Simulation summary

compound, symmetry, case, theory, remark, highest-frequency Γ mode without LO–TO splitting [cm⁻¹], measured
Ba4P2IBr, "P2/m, #10", -, PET-MAD-S 1.6 (machine-learned potential), without LO-TO splitting, 220, -
AuMgCu2, P4/mmm, -, PET-OMAD-S (machine-learned potential), without LO-TO splitting, 290, -
SnTaBa2O6, "P4/mmm, #123", +0.75% uniaxial strain along [110], MACE-MPA-0 (machine-learned potential), without LO-TO splitting, 560, -
HgRb2F5, "P4/mmm, #123", on the lattice of Cs2HgF5, DFT-r2SCAN, without LO-TO splitting, 432, -
Ta2WNbP4, P-6m2, -, SevenNet-l3i5 (machine-learned potential), without LO-TO splitting, 429, -
ZnSbI, "Cmcm, #63", -, vdW-DF3-opt2, without LO-TO splitting, 219, -
Bi2BaO4, "C2/m, #12", -, rVV10, without LO-TO splitting, 614, -
SnSi2CGe2, "Imm2, #44", -, DFT-PBEsol, without LO-TO splitting, 523, -
AuLaSrSTe2, "Cmcm, #63", +0.8% biaxial strain in the (001) plane, DFT-r2SCAN, without LO-TO splitting, 239, -
Hg7MgSSe7, "P3m1, #156", on the lattice of MgCd7SSe7, DFT-PBEsol, without LO-TO splitting, 293, -
Rh9V2Hf, "P-3m1, #164", +1.6% biaxial strain in the (0001) plane, DFT-PBEsol, without LO-TO splitting, 258, -
W, Pm-3n, -0.5% uniaxial strain along [110], DFT-PBEsol, without LO-TO splitting, 256, -
Zn2C, "P-3m1, #164", -, DFT (LDA), without LO-TO splitting, 459, -
W3Nb, "P4/mmm, #123", -, DFT-PBEsol, without LO-TO splitting, 262, -
ordered ZnS0.25Se0.75, "P3m1, #156", at 3 GPa, Stillinger-Weber (force field), without LO-TO splitting, 455, -
chalcopyrite GaAgSe2, -, -, DFT-PBEsol, without LO-TO splitting, 236, highest zone-centre phonon 254.8 cm⁻¹ (Raman scattering)